DFT results

Task: estimate the HSE06 result for tetragonal zinc cadmium oxide ZnCdO2 (P4/mmm) (under uniaxial strain of +2.4% in the [001] direction) (remark: doubtful).
Answer: computed Eg (direct) 2.600 eV

As measured, unstrained AgAlS2 (I-42d) has a band gap of 3.13 eV (single crystal, room-temperature gap).
Q: What does PBEsol give for chalcopyrite silver aluminium sulfide (+2.4% biaxial strain parallel to (110))?
A: The computed Eg (direct) is 1.707 eV.

Task: estimate the PBEsol+D3(BJ) result for monoclinic strontium calcium oxide SrCa4O5 (C2/m) (-1.6% biaxial strain parallel to (001)).
Answer: computed Eg (direct) 3.644 eV

Experimentally, GaN (P63mc) has a band gap of 3.34 eV.
Q: What does r²SCAN give for hexagonal gallium nitride (GaN) (P6_3/mmc)?
A: The computed Eg (direct) is 2.214 eV.

Q: What does RS-DDH give for orthorhombic cesium titanium selenide Cs2TiSe3 (Cmcm) (-2% biaxial strain parallel to (010))?
A: The computed Eg (direct) is 2.039 eV.

Task: estimate the HLE17 result for rhombohedral lithium magnesium mercury fluoride Li2MgHgF6 (R3).
Answer: computed Eg (direct) 4.490 eV

Task: estimate the HSE06 result for trigonal cadmium metaarsenate (CdAs2O6) (P-31m) (using the MgAs2O6 cell parameters).
Answer: computed Eg (direct) 5.378 eV

As measured, unstrained MnP4 (monoclinic 8-layer (8L), C2/c) has a band gap of 0.28 eV (single crystal, thermal gap, twice the resistivity activation energy, resistivity vs temperature).
Task: estimate the mTASK result for 2-MnP4 (P-1) (-2% biaxial strain in the (010) plane).
Answer: computed Eg (direct) 0.867 eV

Measurements on unstrained HfO2 (monoclinic, P21/c) find a smallest direct gap of 5.61 eV (powder, 300 K, diffuse reflectance).
Task: estimate the HSE06 result for monoclinic HfO2 (P21/c) (+4.5% shear strain between [100] and [010]).
Answer: computed Eg (direct) 5.757 eV

Q: What does DD-r²SCANH give for GeSiC2 (P-4m2) (at 8 GPa)?
A: The computed Eg (direct) is 2.940 eV.

Q: What does LDA give for AlGaAsSb (Cc)?
A: The computed Eg (direct) is 0.718 eV.

Task: estimate the HSE06 result for cubic intermetallic TiIrMgAl (F-43m).
Answer: computed Eg (direct) 1.823 eV

Measurements on NaF (NaCl structure, Fm-3m) find a band gap of 11.6 eV.
Q: What does HSE06 give for tetragonal sodium fluoride (NaF) (I4/mmm)?
A: The computed Eg (direct) is 7.376 eV.

Q: What does r²SCAN give for rhombohedral In2Al5P3As4 (R3m) (using the In2Ga5P3As4 cell parameters)?
A: The computed Eg (direct) is 1.988 eV.

Q: What does r²SCAN+rVV10 give for cubic Ca3GeO5 (P-43m)?
A: The computed Eg (direct) is 3.122 eV.

Q: What does optB88-vdW give for trigonal hafnium zirconium tin selenide Hf2ZrSnSe8 (P3m1) (+1.2% shear deformation between [11-20] and [0001])?
A: The computed Eg (direct) is 0.960 eV.

Task: estimate the GW (G0W0 from HSE06) result for rhombohedral rubidium lanthanum indium bromide RbLaIn2Br6 (R3).
Answer: computed Eg (direct) 5.421 eV

Task: estimate the r²SCAN result for trigonal potassium aluminate (KAlO2) (P-3m1).
Answer: computed Eg (direct) 5.320 eV

Task: estimate the SCAN result for RbAlPH (P63mc).
Answer: computed Eg (direct) 2.920 eV

Q: What does PBEsol give for NbIrSn (F-43m) (+1.6% biaxial strain in the (001) plane, other dimensions held)?
A: The computed Eg (direct) is 0.971 eV.

Task: estimate the HSE06 result for KAg3ZrSe4 (P-43m).
Answer: computed Eg (direct) 2.832 eV

Q: What does HSE06 give for tetragonal In2BP3 (I-4m2) (under uniaxial strain of +3% in the [001] direction)?
A: The computed Eg (direct) is 1.087 eV.

Q: What does HSE06 give for CdGaSbTe (R3m) (+2.25% biaxial strain in the (0001) plane, other dimensions held)?
A: The computed Eg (direct) is 0.340 eV, the elastic strain energy is 10.22 meV atom⁻¹ and the half-trace of the in-plane stress tensor (compression negative) is 2.252 GPa.

When CdS0.8Te0.2 (alloy, wurtzite, P63mc) is measured, the optical gap is 2.0 eV (film, direct allowed transition, optical transmission).
Q: What does HSE06 give for tetragonal Cd5S4Te (I-4)?
A: The computed Eg (direct) is 1.868 eV.